With LDA, we obtain for MoTa2S4Se2 (space group P-6m2, No. 187) a density of states within about 0.2 eV of the Fermi level of 0.592 states/eV per atom.

In the lab, UAu2Si2 (I4/mmm) shows an ordered moment of 0.9 μB (for U, give or take 0.1, in an up-up-down pattern of equal moments, at 2 K, by neutron diffraction and magnetisation, on a single crystal). Calculations on UAu2Si2 (space group P4/nmm) with HSE06 (remark: not the ground state) yield a density of states within about 0.2 eV of the Fermi level of 0.248 states/eV per atom, a spin polarisation near the Fermi level of 10.36 % and a largest spin moment on one atom of 2.764 μB.

Calculations on CdNi7 (space group Fm-3m, No. 225) with GAM yield a density of states within about 0.2 eV of the Fermi level of 1.357 states/eV per atom, a spin polarisation near the Fermi level of -76.38 % and a largest spin moment on one atom of 0.704 μB.

With HSE06, we obtain for YCu3P2 (space group P-3m1) a density of states within about 0.2 eV of the Fermi level of 0.031 states/eV per atom, a shear modulus (Hill average) of 39.05 GPa, a Young's modulus (Hill average) of 105.1 GPa, an elastic constant C11 of 222.0 GPa, an elastic constant C12 of 82.09 GPa and an elastic constant C13 of 65.77 GPa.

With r2SCAN, we obtain for ordered Mo1.5W1.5Si (space group R32, No. 155) (ε_biax = +1% in the (0001) plane) a density of states within about 0.2 eV of the Fermi level of 0.440 states/eV per atom, an energy relative to the unstrained cell of 4.222 meV/atom and a mean in-plane stress, positive in tension of 4.594 GPa.

Calculations on In2CuCo2 (space group I4/mmm, No. 139) with vdW-DF-cx+SOC (remark: doubtful) yield a density of states within about 0.2 eV of the Fermi level of 0.895 states/eV per atom.

Calculations on Cr2Nb3 (space group I4/mmm, No. 139) with PBEsol yield a density of states within about 0.2 eV of the Fermi level of 0.975 states/eV per atom.

With HISS, we obtain for Au5PtCoFe (space group Pmm2, No. 25) a density of states within about 0.2 eV of the Fermi level of 0.286 states/eV per atom, a spin polarisation near the Fermi level of -22.74 % and a largest spin moment on one atom of 3.655 μB.

With LDA (VWN), we obtain for Nb2Mn (space group I4/mmm) a density of states within about 0.2 eV of the Fermi level of 0.567 states/eV per atom and a mean Fermi velocity of 5.407 10⁵ m/s.

With r2SCAN, we obtain for Fe7Ga (space group I4/mmm) (on the lattice of Fe7Sn) a density of states within about 0.2 eV of the Fermi level of 0.635 states/eV per atom, a spin polarisation near the Fermi level of -48.26 % and a largest spin moment on one atom of 2.771 μB.

Calculations on Mn3Fe2Co2 (space group R3m) (+1% biaxial strain in the (0001) plane, other dimensions held) with HSE06 yield a density of states within about 0.2 eV of the Fermi level of 0.850 states/eV per atom, an energy relative to the unstrained cell of 4.971 meV/atom and a mean in-plane stress, positive in tension of 7.840 GPa.

With PBEsol, we obtain for SnCd2MgO4 (space group Imm2, No. 44) (under 5 GPa pressure) a density of states within about 0.2 eV of the Fermi level of 0.086 states/eV per atom.

With PBEsol, we obtain for indium monotelluride (space group Fm-3m, No. 225) (+2.4% [111] uniaxial strain, lateral dimensions fixed) a density of states within about 0.2 eV of the Fermi level of 0.470 states/eV per atom, a mean Fermi velocity of 9.914 10⁵ m/s, an energy relative to the unstrained cell of 2.960 meV/atom and a uniaxial stress, positive in tension of 1.614 GPa.

Calculations on Cu2ZnBaP2 (space group P-3m1, No. 164) with r2SCAN yield a density of states within about 0.2 eV of the Fermi level of 0.076 states/eV per atom.

With r2SCAN, we obtain for Al2Hf2C (space group R-3m, No. 166) a density of states within about 0.2 eV of the Fermi level of 0.464 states/eV per atom.

With PBEsol, we obtain for Mn3O (space group P6322, No. 182) (remark: not the ground state) a density of states within about 0.2 eV of the Fermi level of 1.321 states/eV per atom, a spin polarisation near the Fermi level of 15.90 % and a largest spin moment on one atom of 1.162 μB.

With AM05, we obtain for CoOs3Nb2 (space group R-3m, No. 166) a density of states within about 0.2 eV of the Fermi level of 1.015 states/eV per atom.

With LDA, we obtain for Pt2Sc3Mg (space group P4/mmm, No. 123) (lattice fixed to that of MgSc3Ni2) a density of states within about 0.2 eV of the Fermi level of 0.900 states/eV per atom.

With r2SCAN, we obtain for Ga4InCu2 (space group C2/m, No. 12) (ε_biax = +3% in the (100) plane) a density of states within about 0.2 eV of the Fermi level of 0.325 states/eV per atom and a mean in-plane stress, positive in tension of 2.911 GPa.

Calculations on Al2WZr2 (space group P4/mbm, No. 127) (lattice fixed to that of Zr2WSi2) with r2SCAN yield a density of states within about 0.2 eV of the Fermi level of 0.643 states/eV per atom.

Calculations on Pt4Pd2Ge3 (space group Amm2, No. 38) (+2% [010] uniaxial strain, lateral dimensions fixed) with r2SCAN yield a density of states within about 0.2 eV of the Fermi level of 0.225 states/eV per atom, an energy relative to the unstrained cell of 4.203 meV/atom and a uniaxial stress, positive in tension of 4.384 GPa.

With PBEsol, we obtain for Ca3MgZn2N2Bi2 (space group Pm) a density of states within about 0.2 eV of the Fermi level of 0.183 states/eV per atom.

With PBEsol, we obtain for Mo8V (space group I4/mmm, No. 139) (ε_biax = +2.4% in the (001) plane) a density of states within about 0.2 eV of the Fermi level of 0.587 states/eV per atom, an energy relative to the unstrained cell of 26.23 meV/atom and a mean in-plane stress, positive in tension of 11.50 GPa.

With PBEsol, we obtain for Rh2MnSc (space group P4/mmm, No. 123) a density of states within about 0.2 eV of the Fermi level of 0.441 states/eV per atom, a mean Fermi velocity of 3.857 10⁵ m/s, a spin polarisation near the Fermi level of 52.74 %, a shear modulus (Hill average) of 78.78 GPa, a Young's modulus (Hill average) of 205.4 GPa and an elastic constant C11 of 282.7 GPa.